Formula & Symmetry & Case & Functional & Remark & Result & measured \\
\hline
monoclinic strontium orthogermanate & P2$_{1}$/c & - & vdW-DF3-opt1 & - & calculated smallest valence-to-conduction band gap at the same k-point 3.713 eV & - \\
orthorhombic aluminum tetraoxycarbide & Cmc2$_{1}$ & ε$_{biax}$ = +2% in the (001) plane & M06-HF & - & calculated smallest valence-to-conduction band gap at the same k-point 10.24 eV & - \\
tetragonal SnSeS & P-4m2 & - & SOGGA11-X & - & calculated smallest valence-to-conduction band gap at the same k-point 2.878 eV & - \\
tetragonal zirconium germanate & P4/nbm & ε$_{biax}$ = -1% in the (001) plane & DFT-HSE06 & - & calculated smallest valence-to-conduction band gap at the same k-point 5.503 eV; strain energy E$_{s}$ 3.027 meV per atom; mean in-plane stress (negative in compression) -4.806 GPa & - \\
monoclinic gold indium fluoride Au$_{5}$InF$_{8}$ & C2/m & - & DFT-PBEsol & doubtful: it relaxed to a cell whose proportions differ from the given one's by over 8% & calculated smallest valence-to-conduction band gap at the same k-point 0.403 eV & - \\
monoclinic barium strontium calcium oxide BaSr$_{2}$Ca$_{3}$O$_{6}$ & C2 & - & DFT-HSE06 & - & calculated smallest valence-to-conduction band gap at the same k-point 4.056 eV; harmonic average of the effective mass of holes over crystal directions 2.454 m_e & - \\
triclinic strontium telluride Sr$_{2}$Te$_{3}$ & P-1 & using the Sr$_{2}$Se$_{3}$ cell parameters & DFT-HSE06 & - & calculated smallest valence-to-conduction band gap at the same k-point 0.899 eV & - \\
monoclinic GaCdAgTe$_{2}$Se & Cc & ε$_{biax}$ = -1.5% in the (100) plane & PBEsol0 & - & calculated smallest valence-to-conduction band gap at the same k-point 1.562 eV & - \\
Si5Ge6C & P3m1 & +1.5% uniaxial strain along [0001] & SOGGA11-X & doubtful & calculated smallest valence-to-conduction band gap at the same k-point 1.053 eV & - \\
orthorhombic Sn$_{3}$SiO$_{8}$ & C222 & - & DFT-HSE06 & - & calculated smallest valence-to-conduction band gap at the same k-point 3.633 eV; harmonic average of the effective mass of holes over crystal directions 2.946 m_e; G$_{H}$ 69.95 GPa; aggregate Young's modulus Y (VRH) 186.5 GPa; VRH Poisson's ratio 0.333; longitudinal sound velocity v$_{l}$ (polycrystalline) 6.928 km/s & - \\
BiBr3 & P21/c & - & vdW-DF2 & - & calculated smallest valence-to-conduction band gap at the same k-point 2.443 eV & - \\
CuLu3Se7Sn & P63 & - & DFT-PBEsol & - & calculated smallest valence-to-conduction band gap at the same k-point 0.907 eV & - \\
Y2SiCrO8 & I-4 & under 2 GPa & DFT-PBEsol & - & calculated smallest valence-to-conduction band gap at the same k-point 0.987 eV & - \\
tetragonal potassium aluminum selenide KAlSe$_{2}$ & I4/mcm & ε$_{biax}$ = +2.4% in the (001) plane & DFT-PBEsol & - & calculated smallest valence-to-conduction band gap at the same k-point 2.864 eV & - \\
orthorhombic BTe & Fmm2 & shear strain of +2.25% between the [010] and [100] directions & M08-HX & doubtful: the k-points may have missed a band edge, or a crossing of bands & calculated smallest valence-to-conduction band gap at the same k-point 5.414 eV & - \\
MgZnS2 & Pmc21 & -3.6% uniaxial strain along [010] & DFT-HSE06 & - & calculated smallest valence-to-conduction band gap at the same k-point 3.724 eV; harmonic average of the effective mass of holes over crystal directions 0.640 m_e; strain energy E$_{s}$ 6.397 meV per atom; uniaxial normal stress (compression negative) -2.564 GPa & - \\
monoclinic Rb$_2$KI$_3$Br$_6$ & No. 12 & - & DFT (LDA) & - & calculated smallest valence-to-conduction band gap at the same k-point 1.717 eV & - \\
orthorhombic CH$_{4}$N$_{2}$Se & Pnma & using the CH$_{4}$N$_{2}$S cell parameters & DD-RSH-CAM & - & calculated smallest valence-to-conduction band gap at the same k-point 5.617 eV & - \\
CuAu-I AlInAs$_{2}$ & - & at 2 gigapascals & PBE0@PBE & - & calculated smallest valence-to-conduction band gap at the same k-point 2.224 eV & - \\
triclinic C$_{24}$H$_{15}$AsF$_{6}$O$_{8}$S$_{8}$ & P-1 & - & HSE06+D3(BJ) & - & calculated smallest valence-to-conduction band gap at the same k-point 0.268 eV & - \\
monoclinic silver cadmium aluminum telluride AgCdAlTe$_{3}$ & Cm & ε$_{biax}$ = +0.8% in the (001) plane & DFT-HSE06 & - & calculated smallest valence-to-conduction band gap at the same k-point 1.276 eV; strain energy E$_{s}$ 0.736 meV per atom; mean in-plane stress (negative in compression) 0.458 GPa & - \\
triclinic C$_{6}$H$_{8}$N$_{3}$O$_{5}$Re & P-1 & at 6 gigapascals & HSE06+D3(BJ) & - & calculated smallest valence-to-conduction band gap at the same k-point 4.195 eV & - \\
orthorhombic BaCs$_{2}$ClI$_{3}$ & Immm & - & r²SCAN0 & - & calculated smallest valence-to-conduction band gap at the same k-point 5.739 eV & - \\
CdZnS2 & P4/mmm & on the lattice of CdZnSe2 & DFT-HSE06 & doubtful & calculated smallest valence-to-conduction band gap at the same k-point 1.267 eV & - \\
monoclinic Zn$_{4}$SiGe$_{3}$O$_{12}$ & Cm & ε$_{biax}$ = +3% in the (010) plane & GW (G0W0 from PBEsol) & - & calculated smallest valence-to-conduction band gap at the same k-point 5.387 eV & - \\
Ca2ZrS2Se2 & I4/mmm & - & SCAN & - & calculated smallest valence-to-conduction band gap at the same k-point 0.505 eV & - \\
palmierite-type strontium orthovanadate & - & under uniaxial strain of -1.5% in the [1-100] direction & MS0 & - & calculated smallest valence-to-conduction band gap at the same k-point 4.300 eV & unstrained Sr3V2O8 (R-3m): optical gap = 3.75 eV (powder, diffuse reflectance edge) \\
RbKC2O2 & Cmcm & +3% uniaxial strain along [010] & TASK & - & calculated smallest valence-to-conduction band gap at the same k-point 4.903 eV & - \\
CdO & P63mc & at 8 GPa & DFT-HSE06 & - & calculated smallest valence-to-conduction band gap at the same k-point 1.045 eV & CdO (Fm-3m) at ambient pressure: smallest direct gap = 2.28 eV \\
monoclinic silver niobate & C2/m & - & PBE0 & - & calculated smallest valence-to-conduction band gap at the same k-point 4.326 eV; median optical transition energy 9.131 eV & AgNbO3 (Pbcm): optical gap = 2.8 eV (roughly, at an unstated temperature, by optical absorption, on a polycrystal) \\
Ag2CO3 & P21/m & +1% uniaxial strain along [001] & evGW@r²SCAN & - & calculated smallest valence-to-conduction band gap at the same k-point 3.625 eV & - \\
trigonal PbSbAsO$_{6}$ & P312 & - & DD-RSH-CAM & - & calculated smallest valence-to-conduction band gap at the same k-point 4.853 eV & - \\